Computed values

PBEsol predicts that Au$_3$BaGa [I4mm] has a formation energy of -0.54 eV per atom.

MACE-MPA-0+D3(BJ) (machine-learned potential) predicts that reidite (O$_4$SiZr) [I4$_1$/a] has a formation energy of -3.29 eV per atom. Experimentally, O4SiZr (phase not stated) has a formation enthalpy of -484 kcal/mol (298 K).

revTPSS predicts that AlGaLa$_2$Mg$_2$Y$_2$ [Pma2] (superlattice period 2 + 2) (remark: doubtful: it includes the strain energy of another functional's geometry) has a formation energy of -0.31 eV per atom.

r2SCAN predicts that SnSiO4 [I-4m2] has a formation energy of -2.14 eV per atom.

OFR2 predicts that Mo2AsP [Pmm2] (4 + 4 superlattice) (remark: doubtful: it includes the strain energy of another functional's geometry) has a formation energy of -0.46 eV per atom.

r2SCAN gives Ta2Mo3W3 [Pmmm] (1 + 1 superlattice) a formation energy of -0.11 eV per atom.

MACE-MPA-0 (machine-learned potential) gives PbPdPtYb [P4/mmm] (superlattice period 1 + 1) a formation energy of -0.54 eV per atom.

r2SCAN gives Sr3Ca3SeTeS4 [C2] (2 + 2 superlattice) a formation energy of -2.32 eV per atom.

r2SCAN gives CrN [Pnma] a formation energy of -0.51 eV per atom. Experimentally, CrN (face centred cubic, Fm-3m) has a formation enthalpy of -125 kJ/mol, or -0.648 eV/atom.

HSE06 gives TlAgSe [P4/nmm] a formation energy of -0.32 eV per atom. In experiments on TlAgSe (Pnma), the formation enthalpy is -74.3 kJ/mol (298 K, EMF).

r2SCAN gives LaSiZr$_2$ [Cmcm] a formation energy of -0.46 eV per atom.

SevenNet-0 (machine-learned potential) predicts that Ga$_2$K$_2$O$_2$STe [Pmm2] (superlattice period 3 + 3) has a formation energy of -1.16 eV per atom.

MACE-MPA-0 (machine-learned potential) predicts that SrGeO3 [Pm-3m] has a formation energy of -2.35 eV per atom.

PET-OMat-S (machine-learned potential) predicts that BaH$_2$Mg$_2$P$_2$Sr [P3m1] (superlattice period 2 + 2) has a formation energy of -0.79 eV per atom.

rev-vdW-DF2 predicts that S$_5$Se$_2$TeZr$_4$ [P3m1] has a formation energy of -1.51 eV per atom.

r2SCAN gives AgAuTi$_6$ [Pm$\bar{3}$] (superlattice period 1 + 1) a formation energy of -0.19 eV per atom.

BLYP predicts that TiAu5 [Cmmm] (remark: doubtful: it includes the strain energy of another functional's geometry) has a formation energy of -0.10 eV per atom.

r2SCAN gives Nb2Ru3Ge2 [R3m] a formation energy of -0.47 eV per atom.

SOGGA predicts that Co$_4$MnSn$_2$Ti [P4/nmm] (superlattice period 2 + 2) has a formation energy of -0.31 eV per atom.

PBEsol gives BiRu$_3$SbTi$_2$ [R3m] (superlattice period 1 + 1) a formation energy of -0.37 eV per atom.

PBEsol predicts that Li2GeTe3 [Imm2] has a formation energy of -0.45 eV per atom.

optB88-vdW predicts that Cu$_2$Ni$_2$RhTi [Imm2] (superlattice period 1 + 1) has a formation energy of -0.23 eV per atom.

TM predicts that HfTiPd2Ni2Al2 [P-4m2] (1 + 1 superlattice) (remark: doubtful: it includes the strain energy of another functional's geometry) has a formation energy of -0.64 eV per atom.

RPA@r2SCAN predicts that MgYCuAsP [P3m1] (1 + 1 superlattice) has a formation energy of -1.02 eV per atom.